Computed values

r2SCAN+D3(BJ)-ATM run on SrO2 (strontium peroxide) (space group Immm), (100) face, 10.5 Å thick layer finished: E_vac − E_CBM = 1.26 eV
r²SCAN run on Ni3Sb (space group I4/mmm), (100) surface, 5.5 Å film finished: avg. NN distance rNN = 2.503 Å, film thickness measured between the outermost atomic centers = 3.911 Å, minimum interatomic distance = 2.462 Å
AM05 run on Al7Ag2Ca3 (space group R-3m) finished: electronic density of states near the Fermi level (within about 0.4 eV) = 0.396 states/eV per atom
vdW-DF-cx run on MnCuGa (space group P-62m), (10-10) surface, 20.1 Å film finished: electronic density of states near the Fermi level (within about 0.2 eV) = 0.657 states/eV per atom, near-EF spin polarization = -40.36 %, max. atomic spin moment ms = 3.814 μB
r²SCAN run on SnNi2Y2 (space group P4/mbm), (100) face, 10.9 Å thick layer finished: electronic density of states near the Fermi level (within about 0.2 eV) = 0.508 states/eV per atom
SCAN run on TiTaGe (space group I4/mmm) finished: electronic density of states near the Fermi level (within about 0.4 eV) = 0.579 states/eV per atom
WC run on chalcopyrite CdSiSb2, (110) face, 6.7 Å thick layer finished: ionisation energy = 4.71 eV
SevenNet-l3i5 (machine-learned potential) run on Sn2VBaF8 (space group P-1), (010) face, 11.0 Å thick layer finished: E_surf = 0.10 J m-2
LDA run on Al3AuNi4 (space group P4/mmm), Pb substituting for Al (Pb_Al) (site 1 of 3), 1 in every 12 substituted (remark: doubtful: it includes the strain energy of another functional's geometry) finished: substitution energy E_sub = 3.45 eV
r²SCAN run on Al4Mo (space group Cm), Pt substituting for Al (Pt_Al) (site 4 of 7), 1 in every 24 substituted finished: electronic density of states near the Fermi level (within about 0.4 eV) = 0.383 states/eV per atom
rMS-RPBEl run on Cr2LaP2 (space group I4/mmm) finished: net magnetization = 0.45 μB per atom
PET-MAD-S 1.6 (machine-learned potential) run on La2Rh2Pd (space group P4/mbm), (100) surface, 11.0 Å film (remark: doubtful: the cells may differ in a second way, such as a distortion that only some of them made, so their differences needn't come from the stated change) finished: E_surf = 1.14 J m-2
PBEsol run on AlCd2AgS4 (space group I-42m) (remark: doubtful) finished: ε(0) = 9.2
PBEsol run on Y2CN2O2 (space group P-3m1), Se substituting for N (Se_N), 1 in every 18 substituted finished: net μ_spin per cell = 1 μB, max. atomic spin moment ms = 0.162 μB
PBEsol run on fcc palladium finished: average volume per atom = 14.6 Å³ per atom; vs expt.: volume 14.71 Å³/atom (diffraction)
SG4 run on InZr3C (space group C2/m), (100) face, 9.7 Å thick layer (remark: doubtful: it includes the strain energy of another functional's geometry) finished: E_surf = 1.87 J m-2
PBEsol run on Cd2MgS2Te (space group P3m1), (11-20) face, 6.4 Å thick layer finished: ionisation energy = 5.60 eV
PBEsol+U run on AlVO3 (space group P21/m), (100) face, 19.6 Å thick layer (remark: not the ground state) finished: E_vac − E_CBM = 4.00 eV
HSE06 run on PbCd3S4 (space group Pm), As substituting for S (next to 3 Cd), 1 in 16 (remark: doubtful) finished: calculated maximum gap around the Fermi energy = 0.726 eV
r²SCAN run on BiAgOSe (space group P4/nmm), (101) face, 11.0 Å thick layer finished: E_surf = 0.67 J m-2
rev-vdW-DF2 run on Ga3AlMg4S10 (space group Cm) finished: heat of formation = -1.22 eV/atom
LDA run on SnZnKCs (space group Ama2) (remark: doubtful: it includes the strain energy of another functional's geometry) finished: heat of formation = -0.15 eV/atom
PBEsol run on Ir5Sc2P2 (space group P4/mmm), Ag substituting for Ir (Ag_Ir) (14-fold site), 1 in every 20 substituted finished: electronic density of states near the Fermi level (within about 0.4 eV) = 0.329 states/eV per atom
r²SCAN run on BiV2 (space group I4/mmm) finished: unit-cell edge length a = 4.172 Å, cell length c = 12.82 Å, mass density = 9.255 g/cc, avg. NN distance rNN = 2.637 Å, average distance from V to its 4 nearest neighbors = 2.518 Å
PBEsol run on BaNiZnAs2 (space group I-4m2), (100) surface, 8.2 Å film finished: E_surf = 0.71 J m-2
PBEsol run on PdV (space group Pnma) finished: average volume per atom = 13.7 Å³ per atom
HSE06 run on BaCu2In (space group R-3m), (11-20) surface, 9.0 Å film finished: calculated bandgap = 0.00 eV
HSEsol run on cobaltite (cobalt arsenic sulfide), Te substituting for As (Te_As), 1 in every 8 substituted finished: calculated maximum gap around the Fermi energy = 0.906 eV, calculated energy of the lowest unoccupied state relative to the highest occupied state = 0.000 eV, net μ_spin per cell = 1 μB, max. atomic spin moment ms = 0.376 μB; vs expt.: undoped CoAsS (cobaltite, Pca21): band gap 0.6 eV (298 K)
optB88-vdW run on Ta5CN4 (space group P-6m2), P substituting for N (P_N) (site 2 of 2), 1 in every 16 substituted (remark: doubtful: it includes the strain energy of another functional's geometry) finished: substitution energy E_sub = 3.15 eV
HSE06 run on Ir2YP2 (space group P4/nmm) finished: calculated bandgap = 0.00 eV
HSE12s run on V7TiO16 (space group P1) finished: calculated bandgap = 2.75 eV
PBEsol run on ZrHf7Si2C4 (space group Cm) finished: average volume per atom = 15.2 Å³ per atom